Calculated properties

formula & space group & case & theory & remark & result & expt. \\
\hline
B2 AlRu & Pm$\bar{3}$m & uniaxially strained by +2.4% along [110] & BLYP & - & min. optical phonon freq. at Γ (imag. as negative) 246.6 cm⁻¹ & - \\
CdIn2GeO6 & R3 & - & SevenNet-l3i5 (machine-learned potential) & without LO-TO splitting & ω$_{max}$(Γ) 609 cm⁻¹ & - \\
pre-perovskite PbTiO3 & I4/m & - & PBE+U & - & calculated E$_{gap}$ 2.51 eV & - \\
Nb2TaN3 & C2/m & - & DFT (PBEsol) & - & density of states within about 0.4 eV of the Fermi energy 0.402 states/eV per atom & - \\
ZrSr$_2$O$_4$ & Pbam & - & DFT (PBE) & - & calculated min. direct gap 3.540 eV & - \\
ZrTiPb$_2$O$_6$ & P4/mmm & - & DFT-LDA & doubtful: it includes the strain energy of another functional's geometry & formation energy -2.66 eV/atom & - \\
Al$_2$CuCo & P4/mmm & external pressure of 5 GPa & PW91 & - & magnetic moment per atom 0.10 μB per atom & - \\
Ga4PAs3 & Amm2 & -1.5% biaxial strain in the (001) plane & DFT (PBEsol) & - & calculated min. direct gap 0.757 eV & Ga4PAs3 (alloy, F-43m): band gap = 1.72 eV (film, photoluminescence) \\
Sn$_2$NBr & - & 2D slab, +1.6% in-plane uniaxial strain perpendicular to the shortest lattice vector, other dimensions fixed & DFT (PBE) & doubtful & harmonic average of the effective mass of holes over crystal directions 0.311 m_0 & - \\
AlGaInP$_3$ & P3m1 & - & PET-MAD-S 1.6 (machine-learned potential) & - & polycrystalline shear modulus in the Voigt-Reuss-Hill approximation 40.63 GPa; modulus of elasticity (Hill average) 102.9 GPa; c$_{11}$ 133.5 GPa; c$_{12}$ 46.15 GPa; c$_{13}$ 37.50 GPa; c$_{33}$ 153.2 GPa & - \\
Sn2PtS6 & P-3m1 & - & DFT-LDA & - & min. optical phonon freq. at Γ (imag. as negative) 35.83 cm⁻¹ & - \\
ordered Ge$_{0.9}$Si$_{0.1}$ & R3m & - & Tersoff (force field) & - & polycrystalline shear modulus in the Voigt-Reuss-Hill approximation 57.82 GPa; modulus of elasticity (Hill average) 139.0 GPa; c$_{11}$ 160.6 GPa; c$_{12}$ 40.03 GPa; c$_{13}$ 32.91 GPa; c$_{33}$ 167.3 GPa & - \\
AlB$_6$N$_6$Sb & Fmm2 & - & PBE+D3(BJ) & - & density of states within about 0.4 eV of the Fermi energy 0.109 states/eV per atom & - \\
wurtzite Si$_{0.5}$Ge$_{0.5}$ & P6$_3$mc & uniaxially strained by -1.2% along [11$\bar{2}$0] & DFT (PBEsol) & - & E$_{strain}$ 1.510 meV per atom; longitudinal stress in uniaxial tension (+) or compression (−) -1.856 GPa & - \\
Ga$_3$W$_2$ & P4/m & - & PW91 & doubtful: it includes the strain energy of another functional's geometry & formation energy 0.32 eV/atom & - \\
PbTaSe$_2$ & P$\bar{6}$m2 & - & DFT (PBE) & - & V/N 25.0 Å3/atom & volume = 23.96 Å³/atom (diffraction) \\